Calculated properties

compound, space group, system, measured, theory, remark, result
GaCaLiAs₂, P3m1, ε_biax = -2.4% in the (0001) plane, -, DFT-PBE, -, E_strained − E_unstrained 9.048 meV/atom; mean in-plane stress (negative in compression) -2.815 GPa
ordered Mo₀.₅W₀.₅SSe, P-6m2, ε_biax = +0.75% in the (0001) plane, "Mo0.5W0.5SSe (alloy, P63/mmc): optical gap = 1.74 eV (nanostructure, UV-Vis absorbance)", PBE0@PBE, -, theoretical band-gap energy 1.9 eV
AlCoAg₂, P4/mmm, at 2 GPa, -, PET-OMAD-S (machine-learned potential), without LO-TO splitting, top zone-centre optical mode 287 cm⁻¹
Ni₃IrSi₈, R-3m, -, -, DFT-PBE, -, V/N 14 Å³ per atom
ordered In₀.₅Ga₀.₅AlO₃, Cm, ε_biax = +4.5% in the (010) plane, -, DFT-PBEsol, -, harmonic average of the effective mass of holes over crystal directions 4.133 m_e; E_strained − E_unstrained 42.03 meV/atom; mean in-plane stress (negative in compression) 13.37 GPa
NbVCP, P-6m2, ε_biax = -2.4% in the (10-10) plane, -, DFT-PBEsol, -, length of lattice vector c 10.88 Å; theoretical density 6.613 g/cm^3; mean NN distance 2.176 Å; shortest center-to-vertex distance in the C coordination polyhedron 2.045 Å; longest center-to-vertex distance in the C coordination polyhedron 2.208 Å; strain component in the direction normal to (10-10) 2.023 %
InNaO₂, R-3m, -, -, PET-OMat-S (machine-learned potential), -, frequency of the lowest Γ-point optical mode (negative values denote imaginary frequencies) -126.9 cm⁻¹
Cr₅La₃SiO₁₄, P3, -, -, PBE+U, -, total magnetic moment per atom 0.7 μB per atom